DFT results

1. Cd3Zn5Te8 (cadmium zinc telluride) in R3m: DFT-PBEsol theoretical width of the largest electronic gap close to EF 0.747 eV, theoretical energy gap between occupied and unoccupied states 0.747 eV
2. YSc4In3N8 (yttrium scandium indium nitride) in Pm, P at the N position (site 5 of 8), 1 out of 16: DD-r2SCANH theoretical width of the largest electronic gap close to EF 1.949 eV, theoretical energy gap between occupied and unoccupied states 1.949 eV
3. Ga8Te3Se5 in Pm, neutral Se-on-Te antisite defect (site 2 of 3), 32-atom supercell: DFT (LDA) theoretical width of the largest electronic gap close to EF 0.397 eV, theoretical energy gap between occupied and unoccupied states 0.397 eV
4. β-Ga2Se3 in Cc, Nb substituting for Ga (site 2 of 2), 1 in 12: r2SCAN+D3(BJ)-ATM theoretical width of the largest electronic gap close to EF 0.931 eV, theoretical energy gap between occupied and unoccupied states 0.931 eV [observed: undoped Ga2Se3 (β, Cc): band gap = 2.04 eV (77 K, indirect, electroabsorption)]
5. WSSe in P-6m2, Bi substituting for Se, 12.5% Bi: DFT (LDA) theoretical width of the largest electronic gap close to EF 0.342 eV, theoretical energy gap between occupied and unoccupied states 0.000 eV [observed: WSSe (P3m1): optical gap = 1.84 eV (film, 1 layer, photoluminescence band centre)]
6. Al2Se2Te in I4_1md: hybrid DFT (HSE06) theoretical width of the largest electronic gap close to EF 3.317 eV, theoretical energy gap between occupied and unoccupied states 3.317 eV
7. Cd3B2O6 in P-1, neutral B vacancy (site 1 of 2), 44-atom supercell: hybrid DFT (HSE06) theoretical width of the largest electronic gap close to EF 2.462 eV, theoretical energy gap between occupied and unoccupied states 2.462 eV, net μ_spin per cell 1 μ_B, maximum local spin moment 0.336 μ_B
8. Cr2CoGaO6 (chromium cobalt gallium oxide) in R3, Ge at the Co position, 1 out of 4: hybrid DFT (HSE06) theoretical width of the largest electronic gap close to EF 2.659 eV, theoretical energy gap between occupied and unoccupied states 0.135 eV, net μ_spin per cell 31 μ_B, maximum local spin moment 2.607 μ_B
9. Ga2AlN3 (gallium aluminum nitride) in Pm, neutral N vacancy (site 6 of 6), 24-atom supercell: hybrid DFT (HSE06) theoretical width of the largest electronic gap close to EF 2.245 eV, theoretical energy gap between occupied and unoccupied states 0.000 eV [observed: Ga2AlN3 (alloy, P63mc): band gap = 4.09 eV (film, photoluminescence peak)]
10. ZnHgSSe in Pm, neutral S-on-Se antisite defect (next to 3 Hg and 1 Zn), 32-atom supercell: r2SCAN+D4 theoretical width of the largest electronic gap close to EF 0.547 eV, theoretical energy gap between occupied and unoccupied states 0.547 eV
11. Li2K2SeTe in P4mm: HISS theoretical width of the largest electronic gap close to EF 3.609 eV, theoretical energy gap between occupied and unoccupied states 3.609 eV
12. Fr2SiCl6 in Fm-3m: hybrid DFT (HSE06) theoretical width of the largest electronic gap close to EF 4.792 eV, theoretical energy gap between occupied and unoccupied states 4.792 eV
13. Al2SrSe2Te2 in Cccm, neutral Se-on-Te antisite defect, 28-atom supercell: B3PW91 theoretical width of the largest electronic gap close to EF 3.409 eV, theoretical energy gap between occupied and unoccupied states 3.409 eV
14. chalcopyrite magnesium silicon arsenide in I-42d, Te at the Mg position, 1 out of 10: DFT (r2SCAN) theoretical width of the largest electronic gap close to EF 1.071 eV, theoretical energy gap between occupied and unoccupied states 1.071 eV [observed: undoped MgSiAs2 (I-42d): band gap = 1.83 eV]
15. MgHg2Zn3Te6 in P3m1: hybrid DFT (HSE06) theoretical width of the largest electronic gap close to EF 1.133 eV, theoretical energy gap between occupied and unoccupied states 1.133 eV
16. 3R-CuScO2, Ge at the O position, 1 out of 14: hybrid DFT (HSE06) theoretical width of the largest electronic gap close to EF 1.326 eV, theoretical energy gap between occupied and unoccupied states 0.716 eV [observed: undoped CuScO2 (3-layer polytype, R-3m): optical gap = 3.88 eV (powder, UV-vis absorption spectra)]